r2SCAN+D3(BJ) gives VIr2Zn in P4/mmm (at 2 GPa) a volume of 13.4 Å³ per atom.
hybrid DFT (HSE06) predicts that BaScMg2In2 in P-3m1 has a volume of 29.0 Å³ per atom.
GFN1-xTB (tight binding) predicts that hexagonal close-packed Rh has a volume of 14.4 Å³ per atom. Measurements on Rh (Fm-3m) find a volume of 13.75 Å³/atom (diffraction).
HSEsol+SOC gives SnPbSi in P-3m1 a volume of 30.4 Å³ per atom.
DFT-PBEsol predicts that GaAl3P3Sb in R3m has a volume of 22.3 Å³ per atom.
DFT-PBEsol predicts that Ta2Si3Ge5 in R3m has a volume of 22.2 Å³ per atom.
DFT (r2SCAN) gives MgCd3S3Se in P3m1 (at 1 GPa) a volume of 25.1 Å³ per atom.
hybrid DFT (HSE06) predicts that La2Al2TeSe3 in Pm has a volume of 25.5 Å³ per atom.
DFT-PBEsol predicts that Y2N in R-3m has a volume of 20.4 Å³ per atom.
DFT (r2SCAN) predicts that TaNbC2 in P-6 has a volume of 12.2 Å³ per atom.
DFT-PBEsol predicts that L12 Ni3Mn in Pm-3m has a volume of 10.8 Å³ per atom. Measurements on Ni3Mn (Pm-3m) find a volume of 11.60 Å³/atom (diffraction).
HSEsol predicts that Mn6Bi3Se2S in C2/m (remark: not the ground state) has a volume of 21.7 Å³ per atom.
PET-MAD-S 1.6 (machine-learned potential) gives NbV2C2 in R-3m a volume of 11.1 Å³ per atom.
DFT-PBEsol gives Ba2AlNbO6 in P4/mmm a volume of 12.7 Å³ per atom.
r2SCAN+rVV10+SOC gives BaSrZn4In2Ga2 in Amm2 a volume of 22.6 Å³ per atom.
OFR2 predicts that A15 Cr3Si has a volume of 11.1 Å³ per atom. When it is measured, the volume is 11.81 Å³/atom (diffraction).
vdW-DF3-opt1 gives InGeSb in P3m1 a volume of 25.6 Å³ per atom.
DFT-PBEsol gives SnSeS in I212121 a volume of 29.0 Å³ per atom.
r2SCAN+SOC predicts that AlRh in Cmmm has a volume of 13.2 Å³ per atom.
HSEsol predicts that NiAu2 in I4/mmm has a volume of 14.6 Å³ per atom.
PET-OMat-S+D3(BJ) (machine-learned potential) gives GaAl3BP5 in R3m (-2% biaxial strain in the (0001) plane) a volume of 17.9 Å³ per atom.
hybrid DFT (HSE06) predicts that cubic ZrO2 in Fm-3m has a volume of 10.9 Å³ per atom. In experiments on it, the volume is 10.99 Å³/atom (diffraction).
PET-OMAD-S (machine-learned potential) gives Ba3Al2MoO9 in P-3m1 (at 4 GPa) a volume of 11.9 Å³ per atom.
GAM predicts that Zr2ScPt3Pd3In3 in Imm2 has a volume of 18.5 Å³ per atom.